When HFeO2 (Pnma) at ambient pressure is measured, the ordered moment is 4.45 μB (powder, for Fe, neutron diffraction). When HFeO2 in P-1 (at 2 GPa) is calculated with r2SCANh, the largest spin moment on one atom is 4.127 μB. In the lab, Co (Fm-3m) shows a C12 of 160 GPa (298 K), a C44 of 92 GPa (298 K) and a Poisson's ratio of 0.337 (β (fcc), 298 K). In the lab, Co (P63/mmc) shows a longitudinal speed of sound of 5.88 km/s (293 K) and a transverse speed of sound of 3000 m/s. In the lab, Co (cubic close-packed (fcc), nanocrystalline, Fm-3m) shows an ordered moment of 1.8 μB (film, 21.6 nm, for Co, 300 K, SQUID magnetometry). We ran LDA on Co in Fm-3m and found that its elastic constant C12 is 214.1 GPa, its elastic constant C44 is 179.2 GPa, its largest spin moment on one atom is 1.511 μB, its Poisson's ratio (Hill average) is 0.295, its longitudinal speed of sound in a polycrystal is 6.621 km/s and its transverse speed of sound in a polycrystal is 3.568 km/s. In the lab, NbYO4 (monoclinic fergusonite, C2/c) at ambient pressure shows a band gap of 4.55 eV (powder, UV-vis diffuse reflectance). We ran PBE on NbYO4 in Cmmm (at 12 GPa) and found that its calculated smallest direct gap is 2.547 eV. We ran r2SCAN on AlBiO3 in R32 and found that its lowest optical phonon at the zone centre (negative if imaginary) is 70.78 cm⁻¹. We ran PBE on Ta3NbC4 in Pmm2 (+0.5% uniaxial strain along [001]) and found that its longest distance from Nb to its first shell of neighbours is 2.289 Å and its mean transverse strain is -0.107 %. We ran WC on CoVSi in F-43m ((001) biaxial strain, ε = -2%) and found that its hole mass (harmonic mean over directions) is 0.636 m_e. Measurements on ZrN (cubic, Fm-3m) at ambient pressure find a density of 7.3 g/cm³ (293 K). Measurements on ZrN (fcc, Fm-3m) at ambient pressure find a = 4.6 Å. We ran PBEsol on rock-salt ZrN in Fm-3m (at 4 GPa) and found that its lattice constant a is 4.522 Å, its density is 7.557 g/cm³, its mean distance to the nearest neighbour is 2.261 Å, its shortest distance from Zr to its first shell of neighbours is 2.261 Å, its longest distance from Zr to its first shell of neighbours is 2.261 Å and its change in volume is -1.426 %. When CuLaOSe in P4/nmm is calculated with PBEsol, the static dielectric constant is 20.2. When In2ZnO4 in R3m (on the lattice of Sc2ZnO4) is calculated with PBE, the mean distance to the nearest neighbour is 2.034 Å and the mean distance from the In site to its first shell of neighbours is 2.141 Å. We ran LDA on a sheet of BiSbTe3 and found that its formation energy is -0.10 eV/atom. We ran r2SCAN on AuSbS2 in R3m (remark: doubtful: the gap is so narrow that the bands may be inverted) and found that its mean electron effective mass is 0.07 m_e. When unstrained ZnS (F-43m) is measured, the highest zone-centre phonon is 276.9 cm⁻¹ (inelastic neutron scattering at room temperature). We ran PET-OMAD-S (machine-learned potential) on wurtzite ZnS (+0.8% [11-20] uniaxial strain) (remark: without LO-TO splitting) and found that its highest zone-center phonon frequency is 336 cm-1. We ran rSCAN on Ni2Ti2HfSi3 in Pm ((001) biaxial strain, ε = +3%) and found that its density of states within about 0.2 eV of the Fermi level is 0.968 states/eV per atom, its energy relative to the unstrained cell is 8.064 meV/atom and its mean in-plane stress, positive in tension is 3.082 GPa. When ordered Zr0.2Ti0.8N in R-3m is calculated with GFN1-xTB (tight binding), the volume is 9.3 Å³/atom. When CuAu-type Ga0.5In0.5P is calculated with GFN1-xTB (tight binding), the elastic constant C44 is 42.40 GPa, the Poisson's ratio (Hill average) is 0.299, the Vickers hardness (empirical estimate) is 5.035 GPa, the longitudinal speed of sound in a polycrystal is 5.233 km/s, the transverse speed of sound in a polycrystal is 2.800 km/s and the elastic Debye temperature is 322.5 K. We ran HSE06@PBE on InGaSe2 in P3m1 (+3% uniaxial strain along [11-20], other dimensions held) and found that its calculated smallest direct gap is 0.701 eV. We ran r2SCAN on Si3GeN4SeO in P1 (+1.5% biaxial strain in the (100) plane, other dimensions held) and found that its mean distance to the nearest neighbour is 1.777 Å, its shortest distance from Se to its first shell of neighbours is 2.248 Å and its longest distance from Se to its first shell of neighbours is 2.291 Å. When NiRuSi2 in P21 ((001) biaxial strain, ε = +1%) is calculated with PBEsol, the lattice constant a is 4.604 Å, the lattice constant b is 4.648 Å, the lattice constant c is 4.520 Å, the density is 7.413 g/cm³, the mean distance to the nearest neighbour is 2.368 Å and the shortest distance from Ni to its first shell of neighbours is 2.343 Å. When ScAgCs2Cl6 in P4/mmm ((001) biaxial strain, ε = +1.5%) is calculated with LDA, the energy relative to the unstrained cell is 3.021 meV/atom and the mean in-plane stress, positive in tension is 1.216 GPa. We ran PET-OMat-S (machine-learned potential) on ordered Zr0.25Ti0.75Si in Pm and found that its volume is 15.7 Å³/atom. We ran TPSS on Cd2MgS3 in P63mc (at 4.5 GPa) and found that its calculated smallest direct gap is 1.978 eV. When Cs2SeBr6 in Fm-3m (+0.5% biaxial strain in the (001) plane) is calculated with PBEsol, the calculated band gap is 1.74 eV. When CsSrF3 in Pm-3m is calculated with LDA (remark: doubtful), the hole mass (harmonic mean over directions) is 1.520 m_e. We ran PBEsol on AlInAsP in Pmm2 and found that its lowest optical phonon at the zone centre (negative if imaginary) is 76.17 cm⁻¹.